Simulation summary

Q: What does PET-MAD-S 1.6 (machine-learned potential) give for chalcopyrite NaPN2?
A: The formation energy is -0.84 eV per atom.

Task: estimate the r²SCAN result for a (0001)-oriented bismuth-I surface (7.8 Å film).
Answer: work function 4.20 eV
Experiment gives Bi (R-3m) a work function of 4.31 eV (298 K, photoelectric).

Task: estimate the GGA-PBEsol result for a (110)-oriented tetragonal RuFe2Ni3 surface (#123) (5.3 Å film).
Answer: net magnetic moment 1.23 μB per atom

Q: What does BLYP give for the (001) surface of rock-salt ScP (Fm-3m) (13.3 Å film)?
A: The density of states within about 0.2 eV of the Fermi level is 0.112 states/eV per atom.

Task: estimate the GGA-PBEsol result for monoclinic Zn8S6SeTe (#8).
Answer: volume 20.6 Å³ per atom

Task: estimate the HSE result for a (100)-oriented tetragonal zirconium silicon sulfide surface (#129) (8.8 Å film).
Answer: calculated band gap 0.00 eV
Experimentally, bulk ZrSiS (tetragonal layered, P4/nmm) has a band gap of 0 eV (metallic, no gap).

Q: What does revPBE+D3 give for a neutral Zn-on-Si antisite in trigonal zinc silicon nitride (#156) (36-atom cell)?
A: The largest spin moment on one atom is 0.000 μB.

Q: What does GGA-PBE give for tetragonal LaMn2Ge2 (#139)?
A: The density of states within about 0.2 eV of the Fermi level is 0.673 states/eV per atom, the spin polarisation near the Fermi level is -34.13 % and the largest spin moment on one atom is 2.206 μB.
When LaMn2Ge2 (I4/mmm) is measured, the ordered moment is 3.13 μB (ThCr2Si2-type tetragonal, for Mn, 28 K, powder neutron diffraction).

Task: estimate the r2SCAN+SOC result for a neutral N self-interstitial in monoclinic HfZr2N3 (#10) (24-atom cell, from the pure elements) (remark: doubtful: it includes the strain energy of another functional's geometry).
Answer: formation energy 2.41 eV

Task: estimate the HSEsol result for a (010)-oriented orthorhombic Hg2ZnTe3 surface (#44) (6.9 Å film).
Answer: ionization potential 5.54 eV

Task: estimate the RPBE result for a (110)-oriented chalcopyrite copper aluminum diselenide surface (4.0 Å film) (remark: doubtful: it includes the strain energy of another functional's geometry).
Answer: surface energy 0.23 J/m²

Q: What does LDA give for a (100)-oriented monoclinic Ni2Cu5 surface (#12) (8.2 Å film)?
A: The work function is 4.92 eV.

Task: estimate the optB88-vdW result for S-site Se in tetragonal TaNbS8 (#89) (12.5% Se).
Answer: density of states within about 0.4 eV of the Fermi level 0.247 states/eV per atom

Task: estimate the LDA result for a (110)-oriented tetragonal Cs2HgO2 surface (#139) (9.6 Å film).
Answer: calculated smallest direct gap 1.939 eV

Task: estimate the SevenNet-0 (machine-learned potential) result for the (11-20) surface of Si2CGe (P3m1) (5.1 Å film).
Answer: surface energy 0.64 J/m²

Q: What does GGA-PBE give for WRuO4 (Cmmm)?
A: The formation energy is -1.49 eV per atom.